Calculated properties

LC-ωPBE predicts that hexagonal tricalcium dinitride [#194] has a theoretical band gap of 6.47 eV. As measured, Ca3N2 (α, anti-bixbyite, Ia-3) has a band gap of 1.55 eV.

HSE gives aluminium arsenide a theoretical band gap of 2.22 eV. Experimentally, it has a band gap of 2.16 eV.

DFT-LDA gives MgCdZn2S4 [P-42m] (-1% biaxial strain in the (001) plane) a theoretical band gap of 2.17 eV.

r2SCANh gives orthorhombic mercury(II) selenide [#62] ((100) biaxial strain, ε = -0.75%) a theoretical band gap of 0.88 eV. When unstrained HgSe (F-43m) is measured, the band gap is 0.0 eV (zero-gap material).

r²SCAN predicts that cubic CuPdHfY [#216] has a theoretical band gap of 0.00 eV.

r2SCAN+rVV10 predicts that orthorhombic chromium(III) phosphide [#63] has a theoretical band gap of 0.00 eV.

r2SCAN+SOC gives trigonal IrRbS2 [#164] (cell parameters taken from KIrS2) a theoretical band gap of 1.65 eV.

TPSS predicts that tetragonal ZnCu6Au [#123] has a theoretical band gap of 0.00 eV.

HSE06+D3(BJ) gives 1T-stannic selenide (+2.25% uniaxial deformation along [1-100]) a theoretical band gap of 1.17 eV. When SnSe2 (P-3m1) is measured, the band gap is 1.0 eV (n-type).

GW (G₀W₀@HSE06) gives wolframite-type scandium orthotantalate a theoretical band gap of 6.50 eV.

N12-SX gives tetragonal CuFr5O2Te [#123] a theoretical band gap of 1.51 eV.

HSE12 predicts that BaMgS2O8 [R-3] (+2.4% biaxial strain in the (10-10) plane, other dimensions held) has a theoretical band gap of 8.40 eV.